{"compound": "antiperovskite Ca3SnO", "space_group": "Pm-3m", "measured": "a = 4.827 Å (single crystal, 295 K, single-crystal X-ray diffraction)", "method": "DFT-r2SCAN", "density [g/cm³]": 3.766, "mean distance to the nearest neighbour [Å]": 2.613, "lattice constant a [Å]": 4.826, "mean distance from the Sn site to its 12 nearest neighbours [Å]": 3.413}
{"compound": "β-ditantalum nitride", "measured": "a = 5.255, c = 4.919 Å (trigonal); Ta2N (hexagonal): density 15.8 g/cm³", "method": "DFT-r2SCAN", "density [g/cm³]": 15.67, "mean distance to the nearest neighbour [Å]": 2.147, "lattice constant a [Å]": 5.289, "lattice constant c [Å]": 4.933, "mean distance from the Ta site to its 3 nearest neighbours [Å]": 2.155}
{"compound": "ZrPtS3Se", "space_group": "Cm", "method": "r²SCAN+rVV10", "density [g/cm³]": 5.825, "mean distance to the nearest neighbour [Å]": 2.455, "lattice constant a [Å]": 13.41, "lattice constant b [Å]": 3.621, "lattice constant c [Å]": 6.000, "β of the conventional cell [°]": 115.4}
{"compound": "InMg2Zn", "space_group": "Cmmm", "method": "DFT-r2SCAN", "density [g/cm³]": 4.696, "mean distance to the nearest neighbour [Å]": 3.013, "lattice constant a [Å]": 6.027, "lattice constant b [Å]": 8.368, "lattice constant c [Å]": 3.208, "mean distance from the Zn site to its 14 nearest neighbours [Å]": 3.222}
{"compound": "HgNa2S3SeSi", "space_group": "Cm", "method": "DFT-HSE06", "density [g/cm³]": 3.935, "mean distance to the nearest neighbour [Å]": 2.363, "lattice constant a [Å]": 7.730, "lattice constant b [Å]": 7.784, "lattice constant c [Å]": 6.773, "β of the conventional cell [°]": 111.3}
{"compound": "Y3CoNi2", "space_group": "P4/mmm", "method": "DFT-r2SCAN", "density [g/cm³]": 6.349, "mean distance to the nearest neighbour [Å]": 2.918, "lattice constant a [Å]": 3.398, "lattice constant c [Å]": 10.04, "mean distance from the Co site to its 8 nearest neighbours [Å]": 2.931}
{"compound": "Cu4InSn", "space_group": "F-43m", "method": "DFT-r2SCAN", "density [g/cm³]": 8.989, "mean distance to the nearest neighbour [Å]": 2.658, "lattice constant a [Å]": 7.116, "mean distance from the In site to its 16 nearest neighbours [Å]": 2.983}
{"compound": "Ta2Nb", "space_group": "P4/nmm", "method": "DFT-r2SCAN", "density [g/cm³]": 13.95, "mean distance to the nearest neighbour [Å]": 2.858, "lattice constant a [Å]": 3.303, "lattice constant c [Å]": 9.926, "mean distance from the Nb site to its 14 nearest neighbours [Å]": 3.049}
{"compound": "Ni6Ga4MgAl", "space_group": "I4/mmm", "method": "DFT-r2SCAN", "density [g/cm³]": 7.777, "mean distance to the nearest neighbour [Å]": 2.483, "lattice constant a [Å]": 4.109, "lattice constant c [Å]": 17.26, "mean distance from the Mg site to its 14 nearest neighbours [Å]": 2.708}
{"compound": "BaPtSi3", "space_group": "I4mm", "measured": "a = 4.409, c = 10.013 Å (BaNiSn3 type)", "method": "DFT-r2SCAN", "density [g/cm³]": 7.017, "mean distance to the nearest neighbour [Å]": 2.651, "lattice constant a [Å]": 4.421, "lattice constant c [Å]": 10.09, "mean distance from Si to its nearest neighbour [Å]": 2.498}
{"compound": "SSeSn", "space_group": "P2/m", "method": "r²SCAN+D3(BJ)", "density [g/cm³]": 5.149, "mean distance to the nearest neighbour [Å]": 2.622, "lattice constant a [Å]": 6.117, "lattice constant b [Å]": 3.744, "lattice constant c [Å]": 6.471, "β of the conventional cell [°]": 90.74}
{"compound": "B2 ZnMn", "space_group": "Pm-3m", "measured": "a = 3.07 Å (diffraction)", "method": "DFT-r2SCAN", "density [g/cm³]": 6.998, "mean distance to the nearest neighbour [Å]": 2.647, "lattice constant a [Å]": 3.056, "mean distance from the Zn site to its 8 nearest neighbours [Å]": 2.647}
{"compound": "ordered ZnS0.25Se0.5Te0.25", "space_group": "P-4m2", "method": "DFT-PBEsol", "density [g/cm³]": 5.255, "mean distance to the nearest neighbour [Å]": 2.434, "lattice constant a [Å]": 4.027, "lattice constant c [Å]": 11.29, "mean distance from the Zn site to its 4 nearest neighbours [Å]": 2.461}
{"compound": "HfPtTe6Zr", "space_group": "Cm", "method": "r²SCAN+rVV10", "density [g/cm³]": 7.652, "mean distance to the nearest neighbour [Å]": 2.759, "lattice constant a [Å]": 15.37, "lattice constant b [Å]": 3.986, "lattice constant c [Å]": 9.166, "β of the conventional cell [°]": 108.1}
{"compound": "NaPbSb", "space_group": "P4/nmm", "method": "DFT-r2SCAN", "density [g/cm³]": 5.697, "mean distance to the nearest neighbour [Å]": 3.171, "lattice constant a [Å]": 5.088, "lattice constant c [Å]": 7.926, "mean distance from the Pb site to its 4 nearest neighbours [Å]": 3.223}
{"compound": "ordered Ga0.75Al0.25As", "space_group": "R3m", "method": "DFT-r2SCAN", "density [g/cm³]": 4.881, "mean distance to the nearest neighbour [Å]": 2.453, "lattice constant a [Å]": 4.010, "lattice constant c [Å]": 39.27, "mean distance from the As site to its 4 nearest neighbours [Å]": 2.455}
{"compound": "CNb2Sb", "space_group": "R-3m", "method": "DFT-r2SCAN", "density [g/cm³]": 8.189, "mean distance to the nearest neighbour [Å]": 2.402, "lattice constant a [Å]": 3.347, "lattice constant c [Å]": 20.04, "mean distance from the Nb site to its 3 nearest neighbours [Å]": 2.209}
{"compound": "C2ScY3", "space_group": "R-3m", "method": "DFT-r2SCAN", "density [g/cm³]": 4.258, "mean distance to the nearest neighbour [Å]": 2.405, "lattice constant a [Å]": 7.092, "lattice constant c [Å]": 18.03, "mean distance from Y to its 3 nearest neighbours [Å]": 2.469, "mean distance from Sc to its 3 nearest neighbours [Å]": 2.335}
{"compound": "GaPSeSi", "space_group": "P3m1", "method": "r²SCAN+D3(BJ)", "density [g/cm³]": 3.861, "mean distance to the nearest neighbour [Å]": 2.349, "lattice constant a [Å]": 3.624, "lattice constant c [Å]": 7.854, "mean distance from the Se site to its 3 nearest neighbours [Å]": 2.414}
{"compound": "AuCu4Er", "space_group": "F-43m", "system": "-1.2% biaxial strain in the (001) plane", "method": "DFT-PBEsol", "density [g/cm³]": 12.09, "mean distance to the nearest neighbour [Å]": 2.575, "shortest distance from Cu to its first shell of neighbours [Å]": 2.425, "longest distance from Cu to its first shell of neighbours [Å]": 2.487, "strain normal to the (001) plane [%]": 1.287}
{"compound": "In2Ga3P3Te2Se", "space_group": "Pmm2", "method": "DFT-r2SCAN", "density [g/cm³]": 5.050, "mean distance to the nearest neighbour [Å]": 2.467, "lattice constant a [Å]": 4.047, "lattice constant b [Å]": 12.33, "lattice constant c [Å]": 5.707, "mean distance from Se to its 2 nearest neighbours [Å]": 2.543}
{"compound": "C3CrTaTi", "space_group": "Imm2", "method": "DFT-r2SCAN", "density [g/cm³]": 8.587, "mean distance to the nearest neighbour [Å]": 2.152, "mean distance from Cr to its 6 nearest neighbours [Å]": 2.161}
{"compound": "La2HfO5", "space_group": "C2/c", "method": "DFT-r2SCAN", "density [g/cm³]": 7.313, "mean distance to the nearest neighbour [Å]": 2.154, "lattice constant b [Å]": 5.625, "lattice constant c [Å]": 7.889, "β of the conventional cell [°]": 110.5, "mean distance from the La site to its 6 nearest neighbours [Å]": 2.479}
{"compound": "CsAlC2S5O", "space_group": "P1", "method": "DFT-HSE06", "density [g/cm³]": 2.700, "mean distance to the nearest neighbour [Å]": 1.794, "lattice constant a [Å]": 5.493, "lattice constant b [Å]": 5.573, "lattice constant c [Å]": 8.573, "mean distance from O to its nearest neighbour [Å]": 1.264}